First-principles data

BaVNiP2 (I-4m2), +1.6% biaxial strain in the (110) plane, other dimensions held
functional: vdW-DF-cx
density of electronic states g(E) within roughly 0.2 eV on either side of the Fermi level: 0.453 states/eV per atom
spin polarization ratio near the Fermi energy: 50.56 %
max. atomic spin moment ms: 0.872 Bohr magnetons

Al2WZn (I-4m2, no. 119), at 5 GPa
functional: DFT (PBEsol)
softest optical mode frequency at q = 0 (negative if unstable): 144.3 cm^-1

Au5Mn (P-62m, no. 189)
functional: DFT (PBEsol)
bulk modulus B: 158 GPa

CuOPdSb (P4/nmm, no. 129)
functional: r2SCAN meta-GGA
remark: without LO-TO splitting
highest Γ-point phonon frequency: 524 cm^-1

LiSb3O4Br2 (Amm2)
functional: PBEsol+D3
cell volume per atom: 17.0 Å³ per atom

AgCuZr2 (P4mm, no. 99)
functional: r2SCAN meta-GGA
ρ: 7.864 g/cm³
nearest-neighbor distance averaged over all atoms: 2.817 Å
lattice parameter a: 3.383 Å
c lattice constant: 6.528 Å
average Zr-site bond length (14 nearest neighbors): 3.139 Å

AlIn2N4Sc (P2/m, no. 10)
functional: r2SCAN meta-GGA
average Al-site bond length (6 nearest neighbors): 2.146 Å

Sb2V (I4/mcm, no. 140), -1% biaxial strain in the (110) plane
functional: r²SCAN+D3(BJ)
density of electronic states g(E) within roughly 0.2 eV on either side of the Fermi level: 0.678 states/eV per atom
E_strained − E_unstrained: 3.112 meV per atom
mean in-plane stress σ∥ (positive = tensile): -2.597 GPa

HSY (P6_3/mmc, no. 194)
functional: r2SCAN meta-GGA
remark: without LO-TO splitting
highest Γ-point phonon frequency: 1193 cm^-1

AlSiSrZn2 (Imm2, no. 44)
functional: HSEsol
Debye temperature from elastic constants: 415.3 K

Sc4Au3Tl (R-3m), at 3 GPa
functional: HISS
theoretical VBM–CBM gap: 0.00 eV

Ag2Cd2Cl3I3 (Cm, no. 8)
functional: r2SCAN meta-GGA
bulk modulus B: 22 GPa

AsMgSbSn (R3m, no. 160)
functional: r2SCAN meta-GGA
theoretical minimum direct band gap: 0.388 eV

Ta2Al3Sn (Fmmm)
functional: PET-OMat-S (machine-learned potential)
cell volume per atom: 22.2 Å³ per atom

CGe4Sn (I-4m2, no. 119)
functional: PET-OMat-S (machine-learned potential)
softest optical mode frequency at q = 0 (negative if unstable): 52.81 cm^-1

ε-InSe (P-6m2), at 4 GPa
functional: rev-vdW-DF2
remark: without LO-TO splitting
highest Γ-point phonon frequency: 237 cm^-1
observed: InSe (P-6m2) at ambient pressure: highest zone-centre phonon = 226 cm⁻¹ (Raman scattering)

HfS4Se2V2 (P-3m1, no. 164)
functional: rVV10
C13: 15.76 GPa
C33: 43.77 GPa
C44: 12.86 GPa
max. atomic spin moment ms: 1.117 Bohr magnetons
νH: 0.254

AsBa2CaNa3P2 (Amm2, no. 38)
functional: PET-MAD-S 1.6 (machine-learned potential)
remark: without LO-TO splitting
highest Γ-point phonon frequency: 230 cm^-1

RhRu (Pm-3m, no. 221)
functional: MS-PBEl
magnetic moment: 0.61 μB per atom

CoAl3 (P63/mmc)
functional: HSE06 hybrid DFT
softest optical mode frequency at q = 0 (negative if unstable): 125.0 cm^-1

InIrMgZr (F-43m, no. 216)
functional: DFT (PBEsol)
static εr: 36.8

InNaS2 (R-3m, no. 166)
functional: DFT (PBEsol)
cell volume per atom: 20.7 Å³ per atom
observed: volume = 20.76 Å³/atom (diffraction)

CrRh4 (I4/mmm, no. 139)
functional: DFT (PBEsol)
density of electronic states g(E) within roughly 0.2 eV on either side of the Fermi level: 1.184 states/eV per atom
Hill-averaged shear modulus GH: 163.6 GPa
VRH-averaged elastic modulus E: 413.0 GPa
C11: 555.0 GPa
C12: 119.6 GPa
C13: 198.4 GPa

LiNaO2 (P-6m2, no. 187)
functional: HSE06 hybrid DFT
cell volume per atom: 11.1 Å³ per atom